Formula; Symmetry; Method; Net magnetic moment [μB per atom]; experiment
orthorhombic SnTaS3; Pnma; r2SCAN+rVV10; 0.00; -
orthorhombic CsReO3S; Pnma; r2SCAN; 0.00; -
orthorhombic YCo3; Cmcm; r2SCAN; 1.08; YCo3 (R-3m): net moment = 0.45 μB/atom (by vibrating-sample magnetometry, on a powder)
orthorhombic Y4SbO4Br; Cmmm; r2SCAN+rVV10; 0.00; -